Simulation summary

Within BLYP, SnSiGe2O8 (P-1) is found to have an average electron effective mass of 0.22 m₀. Within r²SCAN, Ag1 Cu5 Sn2 (Pmm2) is found to have a calculated band gap of 0.00 eV. Within WC, δ-AuSn (-3% biaxial strain in the (11-20) plane) (remark: doubtful) is found to have a mean Fermi speed of 10.75 10⁵ m/s. C2 Na2 Pd1 (P3̄m1) (+1.2% biaxial strain in the (0001) plane) was studied in GLLB-SC, where its average electron effective mass equals 0.31 m₀. Mo1 Re1 Se4 (P6̄m2) was studied in rev-vdW-DF2 (remark: doubtful: it includes the strain energy of another functional's geometry), where its formation energy from the elements equals -0.37 eV atom⁻¹. Within r²SCAN, cubic K₂ReBr₆ (-1.2% biaxial strain in the (001) plane) (remark: not the ground state) is found to have an average volume per atom of 31.3 Å3/atom. Measurements on unstrained K2ReBr6 (Fm-3m) find a volume of 31.65 Å³/atom (diffraction). ordered MnS₀.₅Se₀.₅ (P4mm) (+1.5% biaxial strain in the (001) plane) was studied in rVV10, where its strain component in the direction normal to (001) equals -1.591 %. Hf2 O8 Si1 W1 (I4̄m2) was studied in GGA-PBEsol, where its average volume per atom equals 11.7 Å3/atom. Within PET-MAD-S 1.6 (machine-learned potential), C5 Ta3 V2 (C2/m) is found to have a formation energy from the elements of -0.67 eV atom⁻¹. Within GGA-PBEsol, CoPt2Ni (Cmmm) (+1.5% biaxial strain in the (100) plane, other dimensions held) (remark: not the ground state) is found to have an average nearest-neighbor distance ⟨d_NN⟩ of 2.637 Å, a shortest Pt–X distance (X in the first shell) of 2.637 Å and a maximum first-shell bond length around platinum of 2.724 Å. Within GGA-PBEsol, Nb1 W1 (Cmmm) is found to have a compression modulus of 252 GPa. Within GGA-PBEsol, a 2D sheet of I6 Pb1 Sn1 is found to have an average electron effective mass of 1.12 m₀. Within DFT-LDA, ordered Hf₀.₂₅Zr₀.₇₅O₂ (C222) (+3% biaxial strain in the (100) plane, other dimensions held) is found to have a lowest optical phonon frequency at Γ (imaginary shown as negative) of 122.3 1/cm, a mean electronic dielectric constant ε_∞ of 4.407 and an orientationally averaged refractive index in the long-wavelength limit of 2.099. C2 Ca1 Mn1 O6 (R3̄) was studied in GGA-PBEsol, where its average volume per atom equals 11.1 Å3/atom. Al1 As3 In6 Sb4 (Cm) (at 0.5 GPa) was studied in GGA-PBEsol, where its average volume per atom equals 30.7 Å3/atom. Tb3Ni3As4 (I-43d) was studied in GGA-PBE, where its average volume per atom equals 18.6 Å3/atom. Within GGA-PBE, Fe1 Ni1 O3 (R3̄) (-1% biaxial strain in the (10-10) plane) is found to have a c lattice constant of 13.27 Å, a volumetric mass density of 5.968 g/cm³, an average nearest-neighbor distance ⟨d_NN⟩ of 1.883 Å, a shortest Fe–X distance (X in the first shell) of 1.863 Å, a maximum first-shell bond length around iron of 1.933 Å and a strain component in the direction normal to (101̄0) of 0.878 %. ordered WS₁.₅Te₀.₅ (P3m1) (+0.5% uniaxial strain along [1-100]) was studied in rev-vdW-DF2, where its average volume per atom equals 19.7 Å3/atom. Hf1 N4 Ti1 Zr2 (Pmm2) (+2% uniaxial strain along [100], other dimensions held) was studied in GGA-PBE, where its average nearest-neighbor distance ⟨d_NN⟩ equals 2.231 Å, its shortest Ti–X distance (X in the first shell) equals 2.200 Å and its maximum first-shell bond length around titanium equals 2.245 Å. Within CHGNet 0.3.0+D3(BJ) (machine-learned potential), 2H-WSe₂ (P6₃/mmc) (+1% uniaxial strain along [11-20]) (remark: without LO-TO splitting) is found to have a highest optical phonon frequency at Γ of 289 1/cm. As measured, unstrained WSe2 (P63/mmc) has a highest zone-centre phonon of 310 cm⁻¹ (resonant Raman scattering). Nb1 S8 Sn3 (P6̄m2) was studied in GGA-PBE (remark: doubtful), where its density of states N(E) averaged over approximately E_F ± 0.4 eV equals 0.305 states/eV per atom. Fe2Si3 (P-4c2) was studied in GGA-PBEsol (remark: doubtful: the gap is so narrow that the bands may be inverted), where its average electron effective mass equals 2.02 m₀. Within GGA-PBE, Co2 Pd1 (C2/c) is found to have a net magnetization of 1.27 Bohr magnetons per atom. A 2D sheet of Se6 Sn2 V1 (+1.5% biaxial strain in its plane) was studied in r²SCAN, where its density of states N(E) averaged over approximately E_F ± 0.2 eV equals 0.383 states/eV per atom, its degree of spin polarisation around E_F equals 71.64 % and its maximum local spin moment equals 1.345 μB.